Computed values

| formula | space group | system | method | remark | result | experiment |
|---|---|---|---|---|---|---|
| Sc4AsSe3 | Pm-3m | - | r²SCAN | - | electrical resistivity due to phonon scattering at 300 K in the direction of highest conductivity, calculated with r²SCAN 30.46 μΩ-cm; r2SCAN electrical resistivity anisotropy ratio (max/min) 1.00; ρ_ph(77 K) from Ziman's formula with r2SCAN 4.77 μΩ-cm; temperature coefficient of resistivity (TCR) due to electron-phonon scattering at 300 K, calculated with r2SCAN 0.360 % per K; Drude mean free time of electrons at 300 K from the r2SCAN functional 6.1 fs; intraband plasma energy at the r2SCAN level 5.14 eV | - |
| Hg5Ga2Te8 | I-4m2 | - | HSE | - | calculated minimum vertical gap between the valence and conduction bands 0.81 eV | - |
| KCu3P3O8F6 | C2/c | - | r2SCAN+U+rVV10 | the magnetic order is undecided | maximum local moment m_max 0.79 μB; saturation magnetic polarisation J_s 0.13 T; ferromagnetic stabilization energy relative to the lowest competing magnetic order 0.0 meV per magnetic atom | - |
| (001) Zr3ZnN surface | Cmcm | - | r²SCAN | - | surface energy 1.98 J m⁻² | - |
| orthorhombic LiInS2 | - | - | r²SCAN | - | κ_lat along the a axis at 300 K from the phonon Boltzmann equation in r2SCAN 6.09 W m⁻¹ K⁻¹; κ_ph(300 K) parallel to b from the Peierls–Boltzmann equation at the r²SCAN level 5.95 W m⁻¹ K⁻¹; κ_L along c at 300 K (r2SCAN-BTE) 7.25 W m⁻¹ K⁻¹; thermal-conductivity-weighted median phonon mean free path at 300 K from r2SCAN BTE calculations 100.3 nm; mean κ_lat at 300 K with no phonon–isotope scattering (r2SCAN phonon BTE) 6.47 W m⁻¹ K⁻¹; four-phonon contribution to the total scattering rate of heat-carrying phonons at 300 K (BTE, r2SCAN) 11.2 % | thermal conductivity 0.076 W/(cm K), or 7.6 W/(m K), thermal conductivity 7.6 W/(m K) (along c, 300 K) |
| pyrite-type ZnSe2 | Pa-3 | - | Boltzmann equation in r2SCAN+rVV10 | - | off-diagonal share of the lattice thermal conductivity at 300 K from r2SCAN Boltzmann transport 17.68 %; highest-to-lowest directional ratio of lattice thermal conductivity κ_l at 300 K obtained by solving the BTE with r2SCAN force constants 1.00; minimum principal component of κ_ph(300 K) from the BTE at the r²SCAN level 1.67 W m⁻¹ K⁻¹; mean relative phonon linewidth at 300 K (BTE, r2SCAN) 4.69 %; direction-averaged lattice contribution to the thermal conductivity at 300 K from Boltzmann transport theory at the r2SCAN level 1.67 W m⁻¹ K⁻¹; orientationally averaged lattice contribution to the thermal conductivity for a crystallite size of 20 nm at 300 K (vdW-corrected r2SCAN) 1.01 W m⁻¹ K⁻¹ | - |
| Bi2Ta3S6 | P63/mcm | - | G0W0@r2SCAN | - | band narrowing at E_F from r2SCAN to G0W0 0.00 %; occupied quasiparticle bandwidth from one-shot GW on r2SCAN 7.41 eV; quasiparticle residue Z_F at the Fermi surface in G₀W₀ starting from r2SCAN 0.667 | - |
| Cd3PI3 | Pm | - | r²SCAN | - | cell volume per atom 36.7 Å³ per atom | - |
| SrZnAsF | P4/nmm | - | HSE | - | calculated E_g 1.50 eV | - |
| MgCd2ZnO4 | Imma | - | r²SCAN | - | cell volume per atom 11.3 Å³ per atom | - |
| La2MgFeO6 | C2/m | gap: own, wavelength: 193, period: 100, width: 30, height: 150 | r2SCAN, with independent particles | - | thin-film refractive index (n) at λ = 193 nm 2.19; extinction coefficient k of the film at 193 nm 0.96 | - |
| LaMnInO5 | Pbam | - | r2SCAN+U | - | shear modulus of elasticity 66 GPa; elastic modulus 174 GPa | - |
| LaAsP4 | P21/m | temperature: 300 | HSE | - | largest eigenvalue of the κ_l tensor at 300 K (HSE06 + BTE) 6.35 W m⁻¹ K⁻¹; orientation-averaged phonon thermal conductivity at 300 K excluding phonon-isotope scattering (BTE with the HSE06 hybrid functional) 4.88 W m⁻¹ K⁻¹; proportion of heat-carrying phonon scattering due to 4-phonon interactions at 300 K (Peierls-Boltzmann equation, HSE06 hybrid functional) 4.9 %; Λ at κ_cum/κ_L = 0.5 (HSE06 phonon BTE, 300 K) 52.3 nm; lattice thermal conductivity κ_a at 300 K (Boltzmann transport, HSE06 hybrid functional) 3.44 W m⁻¹ K⁻¹; phononic thermal conductivity κ_ph parallel to the crystallographic b axis at 300 K from the BTE at the HSE06 level 6.35 W m⁻¹ K⁻¹ | - |
| BaIn2Sb4 | Pnma | - | AMSET without the carriers' screening of phonons (r2SCAN's bands fitted to HSE06's, with spin-orbit coupling) | - | AMSET thermopower at n = 10¹⁹ cm⁻³ and T = 600 K -314 μV/K; polar optical phonon scattering rate of electrons in the pure crystal at 600 K 64.4 per ps | - |
| LiBS3 | Pnma | - | r2SCAN+rVV10 | - | cell volume per atom 15.7 Å³ per atom | - |
| CrGeO4 | I41md | - | r²SCAN | - | degree of cancellation of the positive thermal expansivity contribution by negative-γ phonon modes at T = 300 K (r2SCAN meta-GGA) 0.00 %; orientationally averaged coefficient of linear thermal expansion α_L at 300 K from fully quasiharmonic r²SCAN calculations 5.8 ppm/°C; mean thermal pressure coefficient over 300–1000 K (r2SCAN) 5.56 MPa/K | - |
| Zr2B3 | Cmcm | - | r2SCAN, from the Fermi surface | - | mean plasma energy ħω_p 4.07 eV | - |
| Dy6Ni2Pb | Immm | - | r2SCAN, from the optical spectrum | - | intraband plasma frequency 1.80 eV | - |
| Ba2PdSn6 | P-3m1 | - | phonons alone in PBEsol, at 300 K, with spin-orbit coupling | - | electron-phonon resistivity at 300 K (SOC included) 37.25 μΩ-cm; electronic mean free path ℓ at T = 300 K with spin–orbit interaction 6.4 nm | - |
| PbSnS2 | Pmc21 | - | phonons at Γ and the response to a field (r2SCAN+rVV10) | - | DC dielectric constant specified in the AMSET settings 33.9; effective POP energy 27 meV | - |
| wurtzite-derived Mg2SbN3 | - | - | phonons at Γ and the response to a field (r2SCAN+rVV10) | - | DC dielectric constant specified in the AMSET settings 8.8; effective POP energy 84 meV | - |
| (110) AgCdGaTe3 surface | I-42d | - | r²SCAN | - | IP 5.43 eV | - |
| Mg4Se3S | Pmm2 | - | r2SCAN+rVV10 | - | K_0 53 GPa | - |
| Hf2Co21B6 | Fm-3m | - | r2SCAN+DMFT at 600 K with a fixed double counting | - | relative change in resistivity for a tenfold reduction in the assumed scattering rate 35 %; DMFT-calculated S²/ρ in the PM phase at 600 K 0.0 μW/(cm K²); paramagnetic DMFT electronic thermal conductivity at 600 K 16.7 W m⁻¹ K⁻¹ | - |